Compound, Space group, System, Functional, Result, experiment
ordered Mg₀.₅Hg₀.₅O, "R-3m, #166", -, "an optimally tuned hybrid (PBE-based, with a spin-orbit correction)", calculated direct–fundamental bandgap difference (optimally tuned hybrid functional) 0.52 eV, -
AsCl₂F, "P2₁/m, #11", -, r2SCAN+D4, formation energy per atom -1.3 eV atom⁻¹, -
CdK₄As₂, "R-3m, #166", -, r2SCAN+rVV10, mass per unit volume 2.64 g/cm^3; signed distance to the hull of all other phases (positive above) -27 meV per atom; E_coh 2.12 eV atom⁻¹, -
Ruddlesden-Popper Fe₂Sr₃O₇, -, -, DFT (r2SCAN), mass per unit volume 5.48 g/cm^3; signed distance to the hull of all other phases (positive above) 0 meV per atom; E_coh 5.31 eV atom⁻¹; N(EF) 0.12 per eV per atom, -
Fe₄HfSb, "F-43m, #216", -, DFT (r2SCAN), formation energy per atom -0.1 eV atom⁻¹, -
Sr₃BaSbI₅, "P2/m, #10", -, r2SCAN+rVV10, mass per unit volume 4.25 g/cm^3; E_coh 3.63 eV atom⁻¹, -
Ni2Te, P4/nmm, -, r2SCAN+rVV10, V/N 15 Å3/atom, -
Na2Hg3F12, P-1, -, DFT (r2SCAN), mass per unit volume 5.71 g/cm^3; signed distance to the hull of all other phases (positive above) 29 meV per atom; E_coh 2.43 eV atom⁻¹, -
FeReMoB₂, "Cmmm, #65", -, DFT (PBE), total magnetic moment per atom 0.0 μB/atom, -
Gd3CuSiS7, P63, -, DFT (r2SCAN), total magnetic moment per atom 0.0 μB/atom, -
AuTlS₂, "P2₁/c, #14", -, r2SCAN+rVV10, formation energy per atom -0.2 eV atom⁻¹, -
PtRb₂As₂, "Pnma, #62", -, hybrid DFT (HSE06), calculated Eg^dir 2.04 eV, -
CrMo3N4, Pm, -, DFT (r2SCAN), V/N 10 Å3/atom, -
Co₄YB, "P6/mmm, #191", -, DFT (PBE), formation energy per atom -0.3 eV atom⁻¹, -
Hg₂CeF₈, "I-42m, #121", -, r2SCAN+rVV10, V/N 15 Å3/atom, -
Sr2TaMoO6, C2/m, -, DFT (r2SCAN), highest magnetic moment on any atom 1.49 Bohr magnetons; saturation magnetisation μ_0M_s 0.00 T; energy gain of the FM state over the most stable alternative spin configuration -103 meV per magnetic atom, -
Zr₄PtGeTe₄, "P2/m, #10", -, DFT (PBE), V/N 27 Å3/atom, -
half-Heusler SnIrTa, -, -, hybrid DFT (HSE06), calculated Eg^dir 2.34 eV; mass per unit volume 13.87 g/cm^3, "smallest direct gap 2.4 eV (powder, diffuse reflectance)"
SnRu2TeS2, P21, -, DFT (PBE), total magnetic moment per atom 0.0 μB/atom, -
Pa2V, P6/mmm, -, DFT (r2SCAN), mass per unit volume 14.22 g/cm^3; signed distance to the hull of all other phases (positive above) 112 meV per atom; E_coh 5.70 eV atom⁻¹; N(EF) 1.04 per eV per atom, -
Mn₄B₆O₁₃, "I-43m, #217", "double counting: following, kelvin: 600", PBEsol+DMFT at 600 K, relative DMFT spectral weight of the magnetic ions at the poorer gap edge (taken as 0 for no gap or a gap set by a wide band) 0.0 %, -
CsSmS2, P63/mmc, -, r2SCAN+rVV10, G 27 GPa; Young's modulus 67 GPa, -
TaZr₂B₆, "P6/mmm, #191", -, DFT (PBE), V/N 10 Å3/atom, -
τ-manganese aluminum, "P4/mmm, #123", -, DFT (PBE), highest magnetic moment on any atom 2.33 Bohr magnetons; saturation magnetisation μ_0M_s 1.03 T; magnitude of the spin polarisation P at the Fermi energy 36 %; energy gain of the FM state over the most stable alternative spin configuration 3 meV per magnetic atom, "MnAl (phase not stated): saturation magnetisation 0.704 T; MnAl (τ, P4/mmm): ordered moment 1.94 μB (for Mn)"
Rb₂CaC₂O₆, "R-3m, #166", -, DFT (r2SCAN), total magnetic moment per atom 0.0 μB/atom, -
ZrSrN₂, "R-3m, #166", -, DFT (PBE), mass per unit volume 5.84 g/cm^3; signed distance to the hull of all other phases (positive above) 19 meV per atom; E_coh 5.90 eV atom⁻¹, -
technetium(IV) chloride, "Cmce, #64", -, r2SCAN+rVV10, formation energy per atom -1.0 eV atom⁻¹, -
antimonic oxide, "C2/c, #15", non-spin-polarized, r2SCAN+U, V/N 12 Å3/atom, Sb2O5 (C2/c): volume 11.37 Å³/atom (diffraction)
Ba2WMoO6, I4/mmm, -, r2SCAN+U, V/N 14 Å3/atom, -
MoTiSr₂O₆, "Fm-3m, #225", "double counting: following, kelvin: 600", "PBEsol+DMFT at 600 K, paramagnetic", calculated paramagnetic-phase band gap from dynamical mean-field theory 0.0 eV; m*/m_band (DMFT) 2.9; Sommerfeld constant per formula unit calculated within DMFT 35.8 mJ/(mol K²); largest long-lived local moment of the paramagnet along a single axis from dynamical mean-field theory 1.4 Bohr magnetons; largest DMFT instantaneous on-site magnetic moment (z component) 2.03 Bohr magnetons, -
BaCdS₂O₈, "P-3, #147", -, hybrid DFT (HSE06), calculated Eg^dir 6.61 eV; mass per unit volume 4.07 g/cm^3; signed distance to the hull of all other phases (positive above) 13 meV per atom, -
Sn₂RhTb₂, "C2/m, #12", -, DFT (PBE), V/N 24 Å3/atom, -